Mn13Ge2I24 (P-3, No. 147), (10-11) slab
functional: r²SCAN
surface formation energy: 0.08 J/m^2

MgAl2Te4 (Aem2, No. 39), (113) slab
functional: r2SCAN+rVV10
remark: perhaps lowered by a distortion
surface formation energy: 0.57 J/m^2

pyrophanite (MnTiO3) (R-3)
functional: r2SCAN+U
K0: 176 GPa
lab value: bulk modulus = 170 GPa

Ca6PtGa2 (P-62m)
functional: r²SCAN
K0: 36 GPa

YAsS3 (Cmc21)
functional: HSE
calculated E_gap: 1.69 eV

SbAs (P213, No. 198)
functional: HSE
calculated minimum direct band gap: 0.88 eV
calculated band gap including spin-orbit coupling: 0.80 eV
lab value: SbAs (R3m): band gap = 0 eV (metallic, no gap)

YbNiIn2 (Cmcm, No. 63)
functional: GGA-PBEsol
E_f: -0.41 eV per atom

Th3Pt3Sb4 (I-43d)
functional: r²SCAN
calculated E_gap: 1.04 eV

Zr12Si8SeS3 (P21/m, No. 11)
functional: r²SCAN
G: 78 GPa
modulus of elasticity: 197 GPa

HfTi2Ga (Cmcm, No. 63)
functional: r²SCAN
E_f: -0.30 eV per atom

TaIr3PtAu (C2/m), (001) surface
functional: r²SCAN
surface formation energy: 1.08 J/m^2

NaAlS2 (P-4m2, No. 115)
functional: HSE
calculated E_gap: 3.58 eV

K5Bi4SbSe2S8 (R-3m, No. 166)
functional: r2SCAN+rVV10
G: 26 GPa
modulus of elasticity: 65 GPa

VCu7P4 (P-43m)
functional: r²SCAN
E_f: -0.24 eV per atom

Ag2Au4Ga3Al3O12 (C2/m, No. 12), start: r²SCAN
functional: G₀W₀@r2SCAN
minimum over k of Ec(k) − Ev(k) in r2SCAN-based G0W0: 2.19 eV
minimum direct gap minus fundamental gap from G0W0 on top of r2SCAN: 0.05 eV

VCo2Bi (I4/mmm, No. 139)
functional: r²SCAN
volume: 18.2 Å^3/atom

Ba3O2Te (Cmcm, No. 63)
functional: r2SCAN+rVV10
total magnetic moment per atom: 0.00 μB/atom

NaNi7Bi (P4/nmm, No. 129)
functional: r2SCAN+rVV10
remark: the magnetic order is undecided
total magnetic moment per atom: 0.52 μB/atom

Na2Mg5Al18O32F2 (C2/m)
functional: r²SCAN
E_f: -3.22 eV per atom

Ba2SrAs2 (P21/c, No. 14), (011) slab
functional: r²SCAN
surface formation energy: 0.44 J/m^2

RbCu2PaS4 (C2/m, No. 12)
functional: DD-r2SCANH with spin-orbit coupling
calculated E_gap: 1.90 eV

NaLi5Cu3Sn3 (P3m1, No. 156)
functional: r²SCAN
total magnetic moment per atom: 0.00 μB/atom

Hf4TaGe3 (I4/mcm, No. 140)
functional: GGA-PBEsol
G: 65 GPa
modulus of elasticity: 171 GPa

Hf2InN (P63/mmc, No. 194), (10-11) slab
functional: r²SCAN
work function: 3.87 eV